First-principles data

Formula; Symmetry; Case; Theory; Remark; Result; expt.
ordered GeS₁.₅Se₀.₅; Pm; -; HSE06 hybrid DFT; -; computed smallest direct gap 1.018 eV; -
BiF₃; Cmcm; -; HSE06 hybrid DFT; -; computed band gap 6.40 eV; -
PbGe₂; Imm2; -; r2SCAN+SOC; -; volume 28.5 Å³/atom; -
PbHgSn₂Se₄; Pmmm; -; r2SCAN+rVV10; -; density of states within about 0.2 eV of the Fermi level 0.134 states/eV per atom; -
2H-ScCuO₂; P6₃/mmc; -; r2SCAN+D3(BJ)-ATM; -; computed band gap 2.57 eV; ScCuO2 (3-layer polytype, R-3m): optical gap = 3.88 eV (powder, UV-vis absorption spectra)
PtPd₂Mg; P4/mmm; -; PET-OMAD-S (machine-learned potential); -; formation energy -0.51 eV/atom; -
Cd₆BeS₇; R3m; -; DFT (PBEsol); -; bulk modulus 63 GPa; -
Pr₂Sn₂O₅S₂; I4/mmm; -; DFT (PBEsol); -; formation energy -2.09 eV/atom; -
PrAuSn; P6₃mc; -; optPBE-vdW; -; "density of states within about 0.2 eV of the Fermi level 1.893 states/eV per atom; spin polarisation near the Fermi level 90.51 %; largest spin moment on one atom 2.055 μB"; -
Mn₃Ni; Pm3̄m; -; PET-OMAD-S (machine-learned potential); -; lowest optical phonon at the zone centre (negative if imaginary) 79.84 cm⁻¹; -
ZrRhBi; F-43m; -1% biaxial strain in the (001) plane; DFT (PBEsol); doubtful; "mean electronic relative permittivity 18.65; long-wavelength refractive index (mean over directions) 4.319"; -
BaMgAg₂Si; I4̄m2; -; DFT (PBEsol); -; "density of states within about 0.2 eV of the Fermi level 0.416 states/eV per atom; shear modulus (Hill average) 18.82 GPa; Young's modulus (Hill average) 50.80 GPa; elastic constant C11 97.52 GPa; elastic constant C12 28.15 GPa; elastic constant C13 46.25 GPa"; -
YNbO₄; I4₁/amd; -; PET-MAD-S 1.6 (machine-learned potential); -; "mean lattice thermal conductivity at 300 K 3.716 W/(m K); lattice thermal conductivity across the c axis at 300 K 3.272 W/(m K); lattice thermal conductivity along the c axis at 300 K 4.604 W/(m K); mean lattice thermal conductivity at 300 K with a single isotope of each element 3.718 W/(m K)"; -
ReFeB₂; Amm2; -; SCAN; -; "density of states within about 0.2 eV of the Fermi level 0.440 states/eV per atom; mean Fermi velocity 4.116 10⁵ m/s; spin polarisation near the Fermi level -24.36 %; largest spin moment on one atom 2.161 μB"; -
LiNbO3-type ZnSnO₃; -; +0.75% uniaxial strain along [0001]; DFT (PBEsol); -; lowest optical phonon at the zone centre (negative if imaginary) 107.2 cm⁻¹; -
CaTlSbBr₂Cl₄; C2; -3% uniaxial strain along [001]; r2SCAN meta-GGA; -; "energy relative to the unstrained cell 0.938 meV/atom; uniaxial stress, positive in tension -0.297 GPa"; -
chalcopyrite CdGeP₂; -; +1% biaxial strain in the (001) plane, other dimensions held; r2SCAN meta-GGA; without LO-TO splitting; highest zone-center phonon 372 cm-1; -
D022 VNi3; I4/mmm; -0.75% biaxial strain in the (001) plane; DFT (PBEsol); without LO-TO splitting; highest zone-center phonon 288 cm-1; -
Hf2Sn; Cmmm; +2% biaxial strain in the (100) plane, other dimensions held; r2SCAN meta-GGA; -; lowest optical phonon at the zone centre (negative if imaginary) 78.58 cm⁻¹; -
Hf₃ZrN; Pm3̄m; -; MACE-MPA-0 (machine-learned potential); -; bulk modulus 144 GPa; -
ZrTa₃B₄; Pmm2; -; DFT (PBEsol); -; resistivity at 300 K 14.7 μΩ cm; -
Cs₂Rb₂HFBr₂; P2/m; -; DFT (PBEsol); -; bulk modulus 13 GPa; -
Y4Zr2CN5; C2/m; -; HSE06 hybrid DFT; -; "density of states within about 0.4 eV of the Fermi level 0.125 states/eV per atom; energy of mixing from Y2ZrN3 and Y2ZrC3 in the P-3m1 structure -13.38 meV/atom"; -
Cs₄OBrI; I4mm; -; MACE-MPA-0 (machine-learned potential); -; "elastic constant C44 1.53 GPa; Poisson's ratio (Hill average) 0.293; longitudinal speed of sound in a polycrystal 1.925 km/s; transverse speed of sound in a polycrystal 1.042 km/s; elastic Debye temperature 96.77 K"; -
SrSnSeO₆; P312; -; r2SCAN meta-GGA; -; "lowest optical phonon at the zone centre (negative if imaginary) 127.8 cm⁻¹; mean electronic relative permittivity 3.330; long-wavelength refractive index (mean over directions) 1.825; birefringence (extraordinary less ordinary index) -0.172"; -
Ti₄RuPd; P4/mmm; -; PBEsol+DMFT; -; "largest lasting moment of a d shell in the paramagnet 0.132 μB; largest instantaneous moment of a d shell 1.669 μB; mass enhancement of the quasiparticles 1.164"; -
LiCuInAlTe4; I-4; +1% uniaxial strain along [110]; DFT (PBEsol); -; "energy relative to the unstrained cell 0.437 meV/atom; uniaxial stress, positive in tension 0.475 GPa"; -
Zr2N; R-3m; -; DFT (PBEsol); without LO-TO splitting; highest zone-center phonon 544 cm-1; -
CBiO₃; R3̄m; -; optPBE-vdW; -; formation energy -1.38 eV/atom; -
InGa₂AlSb₄; P4̄2m; -; HSE06 hybrid DFT; -; volume 30.5 Å³/atom; -
Y₂AuGe; Amm2; -; r2SCAN meta-GGA; -; lowest optical phonon at the zone centre (negative if imaginary) 85.02 cm⁻¹; -
SrCuGe; P6₃/mmc; +0.8% biaxial strain in the (11-20) plane; DFT (PBEsol); -; volume 23.0 Å³/atom; -